First-principles data

* PtAu2Te6 in P-31m: r2SCAN+rVV10 cell volume per atom 25.5 Å3/atom
* NaCuO2 in C2/m: r²SCAN cell volume per atom 11.4 Å3/atom [measured: volume 11.44 Å³/atom (diffraction)]
* LiICl4 in C2/c, #15: r2SCAN+D4 E_form -0.92 eV atom⁻¹
* GaSiAsS in P-6m2: r2SCAN+rVV10 magnetization M 0.00 Bohr magnetons per atom